DFT results

Compound  Space group  System  Functional  Remark  Result  experimental value
MgLaPd2Ge  I-4m2  -  DFT-HSE06  -  computed band gap 0.00 eV  -
GaIn₅Pd₂Ir₄  I4/mmm, No. 139  -  AM05  doubtful: it includes the strain energy of another functional's geometry  formation energy from the elements -0.26 eV atom⁻¹  -
LiH  R3m, No. 160  biaxially strained by -3% in the (0001) plane  BEEF-vdW  -  total energy per atom referenced to zero strain 5.955 meV/atom; average of the two in-plane principal stresses (tension taken as positive) -3.737 GPa  -
AlY₃  Pm3̄m, No. 221  -  DFT-PBEsol  -  mean atomic volume 26.2 Å^3/atom  -
Pt₂Si  Fm3̄m, No. 225  -  DFT-r2SCAN  -  formation energy from the elements -0.76 eV atom⁻¹  Pt2Si (I4/mmm): formation enthalpy -190 kJ/mol (298.15 K, calorimetry)
cubic TaC  -  biaxially strained by -1.6% in the (110) plane  N12  doubtful  total energy per atom referenced to zero strain 12.90 meV/atom  -
Ga₂Cu₂SrBa  P3̄m1, No. 164  -  MACE-MPA-0 (machine-learned potential)  -  compression modulus 37 GPa  -
Cd₃ZnSSe₂Te  Cm, No. 8  uniaxial strain ε = +3% along [010]  DFT-r2SCAN  without LO-TO splitting  maximum zone-center phonon frequency (no LO-TO splitting) 265 cm⁻¹  -
CdZnHgMgTe₄  Cm, No. 8  biaxially strained by -1% in the (010) plane  PBEsol+D3  -  mean atomic volume 31.9 Å^3/atom  -
CaBiSbTiO₆  R3, No. 146  -  MS1  -  electron effective mass 1.62 mₑ  -
Ga₂NiS₄  C2/m, No. 12  -  rVV10  -  unit cell dimension a 6.361 angstrom; lattice parameter b 3.671 angstrom; c lattice constant 12.06 angstrom; mass per unit volume 3.847 g cm⁻³; average nearest-neighbour interatomic distance 2.304 angstrom; conventional unit-cell parameter β 90.03 °  -
AuTa  P4/nmm, No. 129  lattice fixed to that of TaPt  DFT-r2SCAN  -  minimum optical phonon frequency ω_min at the Γ point (imaginary modes negative) 98.47 cm⁻¹  -
Al₃CoPt₂  P4/mmm, No. 123  uniaxial strain ε = -0.75% along [110]  DFT-r2SCAN  -  mean atomic volume 13.3 Å^3/atom  -
Pt₅PdCo₂  I4/mmm, No. 139  -  MACE-MPA-0 (machine-learned potential)  without LO-TO splitting  maximum zone-center phonon frequency (no LO-TO splitting) 225 cm⁻¹  -
SnI₂  P3m1, No. 156  -  rVV10  -  mean atomic volume 41.3 Å^3/atom  -
Cd4ZnTe5  I-4m2  -  optB88-vdW  -  computed band gap 0.51 eV  Cd0.8Zn0.2Te (alloy, F-43m): optical gap 1.57 eV (300 K, transmission cut-on energy, optical transmission)
Ga₃LuY₃B  Cm, No. 8  -  MACE-MPA-0 (machine-learned potential)  -  mean atomic volume 22.0 Å^3/atom  -
VCuLi₂S₃Se  Cm, No. 8  -  DFT-PBEsol  -  electron effective mass 1.93 mₑ  -
CrWZr₄  P4/mmm, No. 123  -  DFT-r2SCAN  -  minimum optical phonon frequency ω_min at the Γ point (imaginary modes negative) 56.05 cm⁻¹  -
ZnLiZrHf  P4mm, No. 99  -  DFT-HSE06  doubtful: it includes the strain energy of another functional's geometry  formation energy from the elements 0.10 eV atom⁻¹  -
MoSrF₆  P312, No. 149  -  PBEsol+SOC  -  net magnetization 0.25 μB/atom  -
HfSr₂S₄  Pbam, No. 55  -  RS-DDH+SOC  -  computed smallest valence-to-conduction band gap at the same k-point 2.735 eV  -
Mg₂Si  Fm3̄m, No. 225  biaxially strained by -1% in the (001) plane  DFT-HSE06  -  mass per unit volume 2.042 g cm⁻³; average nearest-neighbour interatomic distance 2.726 angstrom; min. Mg–1NN distance 2.726 angstrom; first-shell Mg bond distance (max.) 2.726 angstrom; out-of-plane strain normal to (001) 0.391 %  unstrained Mg2Si (Fm-3m): density 2 g/cm³ (300 K, X-ray)
Ca3La4O9  R32  -  MACE-MPA-0 (machine-learned potential)  -  minimum optical phonon frequency ω_min at the Γ point (imaginary modes negative) -103.8 cm⁻¹  -
Pt2AgGa  I4/mmm  -  DFT-r2SCAN  -  mean atomic volume 15.3 Å^3/atom  -
CdAg₃  Pm3̄m, No. 221  -  OFR2  -  formation energy from the elements -0.05 eV atom⁻¹  -
10H-SiC  P3m1, No. 156  -  Tersoff (force field)  -  mean atomic volume 10.4 Å^3/atom  volume 10.34 Å³/atom (diffraction)
PbLi₂O₃  C2/c, No. 15  -  LMBJ  -  computed band gap 2.93 eV  -
Pt₂WMg  P4/mmm, No. 123  -  DFT-HSE06  doubtful  Fermi velocity averaged over the Fermi surface 6.446 10⁵ m/s  -
Pd3AgCu2  P-3m1  -  AM05  -  density of states within about 0.2 eV of the Fermi energy 0.493 states/eV per atom  -
RuTi₃  Fm3̄m, No. 225  -  r2SCAN+SOC  -  density of states within about 0.2 eV of the Fermi energy 0.688 states/eV per atom; maximum local spin moment 1.236 μB; largest orbital moment magnitude on any atom 0.021 μB; total energy with respect to the Immm structure 70.05 meV/atom  -
GaZnRhIr  F4̄3m, No. 216  biaxially strained by +1.5% in the (110) plane  DFT-HSE06  -  mean atomic volume 13.7 Å^3/atom  -